When FeLiO6Sn2 in #146 is calculated with HSE (remark: not the ground state), the formation energy is -1.7 eV per atom.

When AlCd2CuS4 in #82 (on the lattice of CuHg2AlS4) is calculated with HSE, the theoretical smallest direct gap is 2.196 eV.

When C54-titanium disilicide (-3.6% biaxial strain in the (001) plane) is calculated with r²SCAN, the longest distance from Ti to its first shell of neighbours is 2.678 Å and the strain normal to the (001) plane is 0.892 %.

We ran r2SCAN+D3(BJ)-ATM on CuKSe in #63 (on the lattice of KCuS) and found that its lowest optical phonon at the zone centre (negative if imaginary) is 29.42 cm⁻¹, its mean electronic relative permittivity is 4.160 and its long-wavelength refractive index (mean over directions) is 2.039.

We ran r²SCAN on Au2MgO2Se2Sr2 in #139 and found that its hole mass (harmonic mean over directions) is 0.361 m_e.

We ran HISS on Mg2Y2Cu2As3P in Cm and found that its theoretical band gap is 1.1 eV.

We ran PET-OMAD-S (machine-learned potential) on monteponite (cadmium oxide) (+0.8% biaxial strain in the (001) plane) and found that its lowest optical phonon at the zone centre (negative if imaginary) is 240.9 cm⁻¹.

We ran GGA-PBEsol on ZrIrCu in Cmcm and found that its lowest optical phonon at the zone centre (negative if imaginary) is 93.37 cm⁻¹.

We ran HSE on FeGa in #63 (remark: not the ground state) and found that its theoretical band gap is 0.0 eV.

We ran GGA-PBEsol on Sr2ZnWO6 (strontium zinc tungstate) in #87 and found that its formation energy is -2.5 eV per atom.

When Ir5Ta in #65 is calculated with SevenNet-0 (machine-learned potential), the formation energy is -0.4 eV per atom.

When CoSiV in #216 is calculated with PET-OMat-S (machine-learned potential), the lowest optical phonon at the zone centre (negative if imaginary) is 295.8 cm⁻¹, the mean lattice thermal conductivity at 300 K is 44.82 W/(m K) and the mean lattice thermal conductivity at 300 K with a single isotope of each element is 45.33 W/(m K).

When HfIr2Sc in #123 is calculated with SevenNet-l3i5 (machine-learned potential), the formation energy is -1.0 eV per atom.

When hexagonal-diamond germanium in #194 (+1.2% biaxial strain in the (11-20) plane) is calculated with AM05, the lowest optical phonon at the zone centre (negative if imaginary) is 54.57 cm⁻¹.

When GaLiSrZn2 in #44 is calculated with HSE, the volume is 22 Å³ per atom.

We ran mTASK on AlNbO4 (aluminum niobate) in #13 and found that its theoretical smallest direct gap is 4.518 eV.

We ran GGA-PBEsol on Hg2Sn2Sr in #139 and found that its formation energy is -0.4 eV per atom.

When ordered K2Si0.5Ge0.5As2 in #23 is calculated with rev-vdW-DF2, the volume is 31 Å³ per atom.

We ran HSE06+D3(BJ) on Cl2OOs in #71 and found that its formation energy is -0.7 eV per atom.

When GaAl3N4 in C2/m (at 8 GPa) is calculated with DD-RSH-CAM, the theoretical band gap is 5.7 eV. In experiments on GaAl3N4 (alloy, P63mc), the band gap is 5.2 eV (film, doped, 295 K, photoluminescence).

When ordered Sn0.2Ge0.8Se0.8Te0.2 in #160 (-0.75% biaxial strain in the (0001) plane) is calculated with LDA, the volume is 23 Å³ per atom.

We ran HSE06+D3(BJ) on Cu2TeBr6 in R-3 and found that its volume is 27 Å³ per atom.

We ran GGA-PBEsol on BeS2SeZn2 in #156 and found that its elastic constant C13 is 45.91 GPa, its elastic constant C33 is 159.0 GPa, its elastic constant C44 is 31.81 GPa, its Poisson's ratio (Hill average) is 0.298, its longitudinal speed of sound in a polycrystal is 5.466 km/s and its transverse speed of sound in a polycrystal is 2.933 km/s.

When Ni3Cu in R-3m is calculated with PBEsol+SOC, the magnetic moment is 0.4 μB per atom.